Computed values

ordered AlP0.5As0.5 (space group R3m), (0001) biaxial strain, ε = +3% by PBE → volume 23.2 Å³/atom
ordered Cd0.5Zn0.5O (space group P-4m2), -1.5% uniaxial deformation along [100] by PBE → volume 14.4 Å³/atom
Sn2AlTaO6 (space group P4/mmm) by PBE → volume 12.3 Å³/atom
beta-NaS, -1% uniaxial deformation along [0001] by PBE+D3(BJ) → volume 21.1 Å³/atom; vs lab value: unstrained NaS (R-3m): volume = 26.23 Å³/atom (diffraction)
ordered PbSn2Se1.5Te1.5 (space group P2/m) by LDA → volume 28.5 Å³/atom
TaWCN (space group P3m1) by LDA → volume 10.4 Å³/atom
Nb3WO8 (space group P2/m), -1% uniaxial deformation along [010] by PBE → volume 11.8 Å³/atom
Zn3S2Se (space group P3m1), (11-20) biaxial strain, ε = -2.4% by PBE → volume 20.7 Å³/atom
MgCdZnO3 (space group P3m1), (0001) biaxial strain, ε = -0.5% by PBEsol → volume 13.1 Å³/atom
Zn2SiO4 (space group I4/mmm) by SevenNet-l3i5 (machine-learned potential) → volume 9.5 Å³/atom; vs lab value: Zn2SiO4 (R-3): volume = 12.42 Å³/atom (diffraction)
K5Cl3Br2 (space group Immm) by PBEsol → volume 32.4 Å³/atom
ScAg2In (space group Fm-3m) by LDA → volume 17.9 Å³/atom; vs lab value: volume = 18.97 Å³/atom (diffraction)
B2 YAu (space group Pm-3m) by PBE → volume 23.4 Å³/atom; vs lab value: volume = 22.54 Å³/atom (diffraction)
Si7C (space group P-43m) by GFN1-xTB (tight binding) → volume 18.9 Å³/atom
Ti5C2N3 (space group I4/mmm), (110) biaxial strain, ε = -1% by PBE → volume 9.6 Å³/atom
InGa4P5 (space group R3m) by CHGNet 0.3.0 (machine-learned potential) → volume 21.7 Å³/atom
Tb2Mn14Ga3C2 (space group P-1) by PBE → volume 13.1 Å³/atom
FePdSi4 (space group R-3m), (0001) biaxial strain, ε = -1.5% by r2SCAN → volume 13.9 Å³/atom
TiTaW2N4 (space group P3m1) by PET-OMAD-S (machine-learned potential) → volume 11.9 Å³/atom
NbWGe2Si2 (space group Cm), +1% biaxial strain in the (001) plane by SevenNet-l3i5 (machine-learned potential) → volume 15.0 Å³/atom
LaAg2 (space group P6/mmm) by r2SCAN → volume 24.8 Å³/atom
MgMnSn2H6 (space group Amm2) by MACE-MPA-0 (machine-learned potential) → volume 13.6 Å³/atom
CuGaSiO4 (space group I2_12_12_1), at 3 GPa by r2SCAN → volume 11.1 Å³/atom
K3MoCl6 (space group Fm-3m) by MACE-MPA-0 (machine-learned potential) → volume 31.9 Å³/atom